Simulation summary

crystal & symmetry & case & functional & remark & result & observed \\
\hline
Nb3Co4Ge4 & Immm & - & AM05 & doubtful: it includes the strain energy of another functional's geometry & formation energy -0.44 eV/atom & - \\
3R-AgGaO$_{2}$ & - & (0001) in-plane biaxial strain of +2.25% & GLLB-SC & doubtful & hole mass (harmonic mean over directions) 1.252 m_e & - \\
LuBiC$_{3}$N$_{6}$ & R3, rhombohedral & +2% (0001) biaxial strain, out-of-plane dimension fixed & HLE16 & - & mean electron effective mass 1.40 m_e & - \\
Li2HgSiSe4 & C2 & - & PET-OMAD-S (machine-learned potential) & - & energy relative to the I-42m order 0.315 meV/atom & - \\
C$_{2}$H$_{4}$N$_{4}$ & Cc, monoclinic & - & r²SCAN+D3(BJ) & doubtful & hole mass (harmonic mean over directions) 6.664 m_e & - \\
Mg3GeO & Pm-3m & - & PBEsol & - & formation energy -1.12 eV/atom & - \\
Ni$_{2}$Ti$_{3}$Cu$_{3}$Al$_{2}$ & Pm, monoclinic & - & TM & - & density of states within about 0.2 eV of the Fermi level 0.858 states/eV per atom; spin polarisation near the Fermi level 2.26 %; largest spin moment on one atom 0.487 μB & - \\
Pb$_{4}$CdS$_{4}$Te & I4/m, tetragonal & -0.5% uniaxial strain parallel to [100] & HSE06 & - & theoretical band gap 1.24 eV & - \\
PbCuPt$_{2}$O$_{6}$ & Cmmm, orthorhombic & - & r2SCAN & - & density of states within about 0.2 eV of the Fermi level 0.412 states/eV per atom; spin polarisation near the Fermi level -38.66 %; largest spin moment on one atom 0.408 μB & - \\
CuC2N3 & Cmcm & +2% uniaxial strain along [001], other dimensions held & HSE06+D3 & - & theoretical smallest direct gap 4.083 eV & - \\
B$_{7}$N$_{3}$P$_{3}$As & Imm2, orthorhombic & pressure: 8 GPa & r2SCAN & - & volume 9.0 Å³/atom & - \\
BaK$_{2}$GeSSe$_{3}$ & P1, triclinic & - & LAK & doubtful & mean electron effective mass 0.57 m_e & - \\
Fe5Si2Ge & I4/mmm & - & PBEsol & - & lattice constant a 5.568 Å; lattice constant c 5.547 Å; density 7.880 g/cm³; mean distance to the nearest neighbour 2.408 Å & - \\
MnFePd$_{2}$Ni$_{4}$ & P4/mmm, tetragonal & (001) in-plane biaxial strain of +1% & optB88-vdW & - & net magnetic moment 1.20 μB/atom & - \\
Zn$_{2}$Sb$_{2}$O$_{7}$ & C2/m, monoclinic & uniaxially strained by +2.4% along [001], zero transverse strain & PBEsol & - & hole mass (harmonic mean over directions) 2.752 m_e; energy relative to the unstrained cell 1.495 meV/atom; uniaxial stress, positive in tension 1.732 GPa & - \\
Zn$_{3}$PbHg$_{2}$S$_{6}$ & P1, triclinic & - & optB86b-vdW & - & theoretical smallest direct gap 1.210 eV & - \\
Ba2NbIrO6 & Fm-3m & - & PBEsol & - & volume 13.1 Å³/atom & - \\
C$_{12}$H$_{6}$Se$_{6}$ & C2/c, monoclinic & pressure: 8 GPa & LDA & - & volume 10.8 Å³/atom & C12H6Se6 (C2/c) at ambient pressure: volume 16.01 Å³/atom (295 K, diffraction) \\
CsNa$_{2}$P & Fm$\bar{3}$m, cubic & - & GW (G0W0@PBE) & - & theoretical band gap 1.74 eV & - \\
MgSe & I$\bar{4}$3m, cubic & - & GW (G0W0@HSE06) & - & theoretical band gap 4.85 eV & MgSe (zincblende, F-43m): band gap 4.0 eV \\
Fe$_{2}$P$_{2}$O$_{7}$ & P2$_{1}$/c, monoclinic & - & HSE06 & - & theoretical band gap 3.99 eV & - \\
SnTi$_{3}$C$_{2}$Se$_{2}$ & P3m1, trigonal & pressure: 2 GPa & PBEsol & - & volume 14.6 Å³/atom & - \\
Pb$_{2}$AlNbO$_{6}$ & Fm$\bar{3}$m, cubic & - & r²SCANh & - & theoretical smallest direct gap 4.062 eV & - \\
CdNb$_{2}$O$_{6}$ & C2/m, monoclinic & - & DSH & - & theoretical smallest direct gap 5.918 eV; median energy of the optical transitions 10.17 eV & - \\